DFT results

- CdS (#36): DFT-PBEsol cell volume per atom 24.8 Å³ per atom [measured: CdS (F-43m): volume = 24.81 Å³/atom (diffraction)]